DFT results

Q: What does MACE-MPA-0 (machine-learned potential) give for YSc₄In₃N₈ (Pm, monoclinic) (biaxial ε∥ = -1%, (001) plane)?
A: The energy relative to the unstrained cell is 3.039 meV/atom and the mean in-plane stress, positive in tension is -3.976 GPa.

Q: What does SevenNet-l3i5 (machine-learned potential) give for LiY₆Ag (P6̄m2, hexagonal)?
A: The volume is 28.9 Å³ per atom.

Q: What does LDA give for ZnAl2O4 spinel (Fd-3m) (-1.2% biaxial strain in the (001) plane)?
A: The mean electron mass is 0.36 electron masses.

Q: What does SevenNet-l3i5 (machine-learned potential) give for cubic perovskite cesium lead chloride?
A: The volume is 37.8 Å³ per atom.
When it is measured, the volume is 35.22 Å³/atom (diffraction).